Task: estimate the PBE result for Ni2CuSn (No. 156) ((0001) plane strained biaxially by -1.5%).
Answer: mean atomic volume 13 Å3/atom
In the lab, unstrained Ni2CuSn (Fm-3m) shows a volume of 13.05 Å³/atom (diffraction).

Q: What does PET-OMat-S (machine-learned potential) give for TiNbAl6 (Cmmm)?
A: The mean atomic volume is 16 Å3/atom.

Q: What does SevenNet-l3i5 (machine-learned potential) give for ZrGeO4 (Cmmm)?
A: The mean atomic volume is 12 Å3/atom.
Measurements on ZrGeO4 (I41/a) find a volume of 10.41 Å³/atom (diffraction).

Q: What does PET-OMat-S (machine-learned potential) give for Ba2SrTi3O9 (No. 35)?
A: The mean atomic volume is 13 Å3/atom.

Task: estimate the LDA result for BaFCl (No. 216) (8 GPa).
Answer: mean atomic volume 22 Å3/atom
Measurements on BaFCl (P4/nmm) at ambient pressure find a volume of 23.56 Å³/atom (diffraction).

Q: What does PET-MAD-S 1.6 (machine-learned potential) give for YFe2Si2 (No. 139)?
A: The mean atomic volume is 15 Å3/atom.

Task: estimate the SevenNet-l3i5 (machine-learned potential) result for Li2NiAlO4 (No. 12) ((001) plane strained biaxially by -1.5%).
Answer: mean atomic volume 8 Å3/atom

Task: estimate the PBEsol result for BAlN2 (No. 156).
Answer: mean atomic volume 8 Å3/atom